Simulation summary

HfZrSnS₆ in P3m1, neutral hafnium self-interstitial, 36 atoms/cell | r2SCAN+rVV10 | computed maximum gap around the Fermi energy 0.213 eV | computed electronic gap between occupied and empty levels 0.000 eV
MgSc₂GeO₆ in P2₁/c, nitrogen atom occupying an oxygen lattice site (site 1 of 3), 1 of 24 replaced | r2SCAN | total spin moment m_s of the cell 1 Bohr magnetons | largest single-site spin moment (m_max) 0.609 Bohr magnetons
K₂NaCl₃ in P-3m1 | PBE | unit-cell edge length a 4.329 Å | c-axis lattice parameter 10.71 Å | D_calc 1.983 g/cm3 | average nearest-neighbor distance ⟨d_NN⟩ 3.040 Å | shortest interatomic contact 2.938 Å
Cd4Te3S in P-43m | PBE | highest Gamma-point phonon wavenumber of the calculated cell 226.7 cm^-1
AlSb | PBE | formation energy from the elements -0.17 eV atom⁻¹ [expt.: formation enthalpy = -50.4 kJ/mol]
Zr₂CN in P4/mmm, oxygen atom occupying a nitrogen lattice site, 1 of 8 replaced | PBE | D(E) averaged from about 0.4 eV below to about 0.4 eV above E_F 0.251 states/eV per atom
NbV, (100)-oriented slab, approximately 8 Å thick, with Ta on the outermost V sites | LDA (remark: doubtful) | D(E) averaged from about 0.2 eV below to about 0.2 eV above E_F 1.115 states/eV per atom
WC-type TaC, (11-20) face, 10.6-Å-thick slab | RPBE (remark: doubtful: it includes the strain energy of another functional's geometry) | surface energy 2.57 J/m^2 [expt.: TaC (phase not stated): mean surface energy = 1.29 J/m² (1373 K)]
NaCl-type TlBr, (110) face, 4.6-Å-thick slab | PBEsol | average nearest-neighbor distance ⟨d_NN⟩ 3.044 Å | z_max − z_min of the slab's atomic positions 2.313 Å | shortest interatomic contact 3.044 Å
HfSSe in P2/m, sheet, 1 layer | GLLB-SC | effective mass of electrons 0.38 m0
InGaAl₂PAs₃ in Amm2 | HSE06 | computed band gap E_g 1.34 eV
BiSb₃Se₂Te₄ in Cm, isolated sheet, 1 ML | PET-OMat-S+D3(BJ) (machine-learned potential) | formation energy from the elements -0.15 eV atom⁻¹
Hf2S in P63/mmc, (10-10) surface, 11.7 Å film | PBE | WF 3.95 eV
ZrPtSi₂ in Pmc2₁, (010) face, 6.9-Å-thick slab | PBE | computed band gap E_g 0.00 eV
NaFeO₂ in C2/m, calcium atom occupying a sodium lattice site, 1 of 8 replaced | r2SCAN (remark: doubtful: the moment doesn't fit the electron count, so bands are partly filled on this k-mesh) | total spin moment m_s of the cell 0.663 Bohr magnetons | largest single-site spin moment (m_max) 4.056 Bohr magnetons
C40 WSi₂, (0001) face, 11.1-Å-thick slab | rVV10 (remark: doubtful: it includes the strain energy of another functional's geometry) | surface energy 2.04 J/m^2
In3Sn in I4/mmm | PET-OMAD-S (machine-learned potential) | volume 25.9 Å³ per atom
TiMo2IrO8 in P2/m | PBE | volume 11.2 Å³ per atom
marcasite FeTe₂, (001) face, 5.8-Å-thick slab | PBEsol (remark: doubtful) | average nearest-neighbor distance ⟨d_NN⟩ 2.372 Å | z_max − z_min of the slab's atomic positions 3.808 Å | shortest interatomic contact 2.328 Å
RhCo₂ in Immm | MACE-MPA-0 (machine-learned potential) | volume 12.3 Å³ per atom
TiNbInC in P-6m2 | PBE (remark: without LO-TO splitting) | highest optical phonon frequency at Γ 622 cm^-1
Cd₂SO in P4/mmm | RPBE | ΔE_mix vs. Fm-3m CdO and Fm-3m CdS 154.4 meV per atom
Zr₂VSe₆, isolated sheet | PBE | net magnetic moment μ 0.13 Bohr magnetons per atom
SrCu2Sb2 in P4/nmm, (100) surface, 9.0 Å film | r2SCAN+D4 (remark: doubtful) | D(E) averaged from about 0.2 eV below to about 0.2 eV above E_F 0.392 states/eV per atom